Calculated properties

CaCl2-type calcium bromide; vdW-DF2; lattice constant a: 6.655 Å; lattice constant b: 7.070 Å; lattice constant c: 4.397 Å; vs measured: a = 6.584, b = 6.871, c = 4.342 Å (diffraction, on the paper's own axes)
monoclinic TaNi3; PBEsol; lattice constant a: 4.486 Å; lattice constant b: 5.061 Å; lattice constant c: 8.536 Å; cell angle β: 100.82 degrees; vs measured: a = 4.532, b = 5.125, c = 8.632 Å (quoted cell, on the paper's own axes)
CdI2-type germanium diiodide in P-3m1, no. 164; optB86b-vdW; lattice constant a: 4.230 Å; lattice constant c: 6.878 Å; vs measured: a = 4.249, c = 6.833 Å (hexagonal, single crystal)
fcc cesium; PBE0; lattice constant a: 7.872 Å
orthorhombic Tl3AsS4 in Pnma, no. 62; HSE06; lattice constant a: 9.284 Å; lattice constant b: 11.092 Å; lattice constant c: 9.297 Å; vs measured: a = 8.894, b = 10.855, c = 9.079 Å (diffraction, on the paper's own axes)
trigonal CaZn2N2 in P-3m1, no. 164; revTPSS; lattice constant a: 3.452 Å; lattice constant c: 5.959 Å; vs measured: a = 3.464, c = 6.01 Å (powder X-ray diffraction)
tetragonal Li2PbGeS4 in I-42m, no. 121; BEEF-vdW; lattice constant a: 6.528 Å; lattice constant c: 8.156 Å; vs measured: a = 6.522, c = 7.76 Å (tetragonal, 173 K)
Ni2ZrAl in Fm-3m; r2SCANh; lattice constant a: 6.075 Å; vs measured: a = 6.123 Å (Cu2MnAl type)
tetragonal TmAu2 in I4/mmm, no. 139; optB88-vdW; lattice constant a: 3.694 Å; lattice constant c: 8.972 Å; vs measured: a = 3.648, c = 8.9 Å (MoSi2 type)
hexagonal Ti2GaN in P63/mmc, no. 194; OFR2; lattice constant a: 2.986 Å; lattice constant c: 13.192 Å; vs measured: a = 3 Å
monoclinic Sr2YTaO6 (strontium yttrium tantalate) in P21/c, no. 14; HSEsol; lattice constant a: 5.750 Å; lattice constant b: 5.835 Å; lattice constant c: 9.973 Å; cell angle β: 125.01 degrees
laurite (ruthenium disulfide); r2SCAN; lattice constant a: 5.631 Å; vs measured: a = 5.59 Å (pyrite)
Fe2Mo3O8 in P63mc; BLYP; lattice constant a: 5.883 Å; lattice constant c: 10.062 Å; vs measured: a = 5.782, c = 10.07 Å (single crystal, 300 K, synchrotron single-crystal XRD)
cubic YbB6 (ytterbium hexaboride) in Pm-3m, no. 221; RPBE; lattice constant a: 4.156 Å; vs measured: a = 4.146 Å (cubic)
orthorhombic SbSeI (antimony selenoiodide) in Pnma, no. 62; revPBE+D3; lattice constant a: 8.519 Å; lattice constant b: 4.085 Å; lattice constant c: 10.245 Å; vs measured: a = 8.698, b = 4.127, c = 10.412 Å (structure determination, on the paper's own axes)
tetragonal pentamolybdenum trisilicide; RPBE; lattice constant a: 9.726 Å; lattice constant c: 4.940 Å; vs measured: a = 9.648, c = 4.913 Å (W5Si3 type)
cubic Ni2TiAl in Fm-3m, no. 225; rev-vdW-DF2; lattice constant a: 5.865 Å; vs measured: a = 5.872 Å (Cu2MnAl type)
ferberite (FeWO4) in P2/c; LAK; lattice constant a: 4.747 Å; lattice constant b: 5.752 Å; lattice constant c: 5.011 Å; cell angle β: 89.68 degrees; vs measured: a = 4.742, b = 5.716, c = 4.971 Å (single crystal, 300 K, single-crystal XRD, on the paper's own axes)
CdI2-type magnesium iodide; PBE0; lattice constant a: 4.177 Å; lattice constant c: 7.710 Å; vs measured: a = 4.14 Å (CdI2 type)
antifluorite magnesium stannide in Fm-3m, no. 225; LAK; lattice constant a: 6.823 Å; vs measured: a = 6.8 Å (β, fcc)
monoclinic zinc tungstate; r2SCAN; lattice constant a: 4.675 Å; lattice constant b: 5.725 Å; lattice constant c: 4.912 Å; cell angle β: 90.57 degrees; vs measured: a = 4.689 Å (single crystal, 293 K, single-crystal X-ray diffraction, on the paper's own axes)
LBO (lithium triborate); r2SCAN; lattice constant a: 8.384 Å; lattice constant b: 7.346 Å; lattice constant c: 5.188 Å; vs measured: a = 8.511, b = 7.411, c = 5.173 Å (298 K, diffraction, on the paper's own axes)
CoP2 in P21/c; HSE06+D3; lattice constant a: 5.434 Å; lattice constant b: 5.445 Å; lattice constant c: 5.495 Å; cell angle β: 115.98 degrees; vs measured: a = 5.55, b = 5.54, c = 5.61 Å (powder, on the paper's own axes)
B2 ScCu in Pm-3m, no. 221; revPBE; lattice constant a: 3.286 Å; vs measured: a = 3.257 Å (experimental lattice constant quoted from earlier work)
pyrite FeS2 in Pa-3; optB88-vdW; lattice constant a: 5.432 Å; vs measured: a = 5.42 Å (C2 (pyrite type), diffraction)
rocksalt lead telluride; r2SCAN; lattice constant a: 6.540 Å; vs measured: a = 6.45 Å (cubic NaCl type, 300 K)
hP12-WB2 in P63/mmc; r2SCAN; lattice constant a: 3.012 Å; lattice constant c: 13.952 Å; vs measured: a = 2.985, c = 13.878 Å (W2B5 type, arc-melted, X-ray powder diffraction)
orthorhombic Ga2Sn2S5 in Pna21, no. 33; PBE; lattice constant a: 12.732 Å; lattice constant c: 11.028 Å; vs measured: a = 12.41, b = 6.22, c = 10.88 Å (diffraction, on the paper's own axes)
LuSi in Cmcm; r2SCANh; lattice constant a: 4.137 Å; lattice constant b: 10.245 Å; lattice constant c: 3.755 Å; vs measured: a = 4.15, c = 3.75 Å (on the paper's own axes)
hexagonal Be3Al2Si6O18 (beryllium aluminum silicate) in P6/mcc, no. 192; r2SCANh; lattice constant a: 9.194 Å; lattice constant c: 9.193 Å; vs measured: a = 9.208, c = 9.175 Å (beryl)
tetragonal HoPO4 (holmium phosphate) in I41/amd, no. 141; PBE; lattice constant a: 6.945 Å; lattice constant c: 6.033 Å; vs measured: a = 6.877, c = 6.018 Å (xenotime, single crystal, single-crystal X-ray diffraction)
Hg2SO4 in P2/c; revPBE+D3; lattice constant a: 6.270 Å; lattice constant b: 4.502 Å; lattice constant c: 8.706 Å; cell angle β: 92.92 degrees; vs measured: a = 6.277, b = 4.429, c = 8.36 Å (single crystal, 295 K, single-crystal X-ray diffraction, on the paper's own axes)